DFT results

## Gd2S3-type yttrium oxide, +0.8% (001) biaxial strain
PET-MAD-S 1.6 (machine-learned potential) results
volume: 13.0 Å³/atom
experiment: unstrained Y2O3 (Ia-3): volume = 14.89 Å³/atom (diffraction)

## epsilon-plutonium (space group Im-3m)
HISS results
remark: not the ground state
net magnetic moment: 5.89 μB/atom

## KLiAuAs (space group R3m)
HSE06 results
calculated band gap: 0.00 eV

## V3NbAl2N2 (space group P3m1), +3% biaxial strain in the (11-20) plane, other dimensions held
PET-OMat-S (machine-learned potential) results
energy relative to the unstrained cell: 26.11 meV/atom
mean in-plane stress, positive in tension: 10.45 GPa

## Ti3Pt2NiSi3 (space group P3m1)
AK13 results
mean electronic relative permittivity: 18.77
long-wavelength refractive index (mean over directions): 4.332

## orthorhombic Zn3SSeTe (space group Imm2), +3% strain along [010], no Poisson relaxation
vdW-DF results
hole mass (harmonic mean over directions): 0.270 m_e

## monoclinic NaHg2GaS4 (space group C2)
PET-OMat-S (machine-learned potential) results
volume: 25.5 Å³/atom

## ZnAg2Mn2O6 (space group R-3)
HSE06 results
largest spin moment on one atom: 3.039 μB

## monoclinic Nb2WReS8 (space group Pm)
PET-OMat-S (machine-learned potential) results
remark: doubtful: it includes the strain energy of another functional's geometry
energy relative to the Pmm2 order with 0% unlike pairs: -100.9 meV/atom

## monoclinic ordered Sc0.75In0.25N (space group C2/c), -1.5% (001) biaxial strain
r2SCAN results
mean electron effective mass: 0.43 m_e

## tetragonal Ca4SnTe5 (space group I4/mmm)
PBEsol results
mean electron effective mass: 0.13 m_e

## CdInBiTe (space group R3m)
LDA results
shear modulus (Hill average): 16.02 GPa
Young's modulus (Hill average): 42.98 GPa
elastic constant C11: 69.53 GPa
elastic constant C12: 34.84 GPa
elastic constant C13: 30.30 GPa
elastic constant C33: 75.90 GPa

## trigonal TiSnTaS6 (space group P3m1), +1% strain along [11-20], no Poisson relaxation
HSE06+D3(BJ) results
density of states within about 0.2 eV of the Fermi level: 0.230 states/eV per atom
energy relative to the unstrained cell: 0.941 meV/atom
uniaxial stress, positive in tension: 1.596 GPa

## MgCd2Sn2O5 (space group Cm)
HSE06 results
remark: doubtful: it includes the strain energy of another functional's geometry
formation energy: -1.34 eV/atom

## tetragonal Ni8Ga (space group I4/mmm)
r2SCAN results
formation energy: -0.10 eV/atom

## BaTi2TlO6 (space group Cm)
r2SCAN results
volume: 15.8 Å³/atom